Calculated properties

Al2B3N4As [Imm2], same cell size and shape as Al2B3N4P; hybrid DFT (HSE06); theoretical lowest direct band-gap energy E_dir 1.171 eV
RbInSe [Cmcm], +2% [010] uniaxial strain, lateral dimensions fixed; r2SCANh; theoretical lowest direct band-gap energy E_dir 0.523 eV
SiO2 [C2221], +2.4% shear strain between [100] and [010]; optB88-vdW; theoretical lowest direct band-gap energy E_dir 5.541 eV; vs expt.: unstrained SiO2 (P42/mnm): optical gap = 8.75 eV (single crystal, 290 K, optical absorption threshold)
ordered MgS0.6Se0.4 [Cm], (001) biaxial strain, ε_∥ = +2.4%, ε_⊥ = 0; hybrid DFT (HSE06); theoretical lowest direct band-gap energy E_dir 3.692 eV
dicadmium stannate [Pbam], applied [001]–[010] shear of +1.2%; B1WC; theoretical lowest direct band-gap energy E_dir 1.872 eV
KAgZnSeS [P-1], same cell size and shape as KAgCdSeS; hybrid DFT (HSE06) (remark: doubtful: it relaxed to a cell whose proportions differ from the given one's by over 8%); theoretical lowest direct band-gap energy E_dir 3.122 eV
Cs2K3NaH4F2 [C2]; DFT (PBEsol); theoretical lowest direct band-gap energy E_dir 3.128 eV
PbZn4SeTe4 [R3m], same cell size and shape as CdZn4SeTe4; r2SCANh; theoretical lowest direct band-gap energy E_dir 1.547 eV
NaBeAs [P6_3/mmc]; hybrid DFT (HSE06); theoretical lowest direct band-gap energy E_dir 2.235 eV
BaYF5 [P4/mmm], biaxial ε_∥ = -0.75%, (001) plane; HISS; theoretical lowest direct band-gap energy E_dir 9.792 eV
BN [F-43m], +1% uniaxial strain along [001]; hybrid DFT (HSE06); theoretical lowest direct band-gap energy E_dir 10.43 eV; vs expt.: BN (hexagonal (h-BN), P63/mmc): smallest direct gap = 6.4 eV (film, 300 K, photocurrent spectroscopy)
B7P2As3Sb2 [R3m]; hybrid DFT (HSE06); theoretical lowest direct band-gap energy E_dir 2.084 eV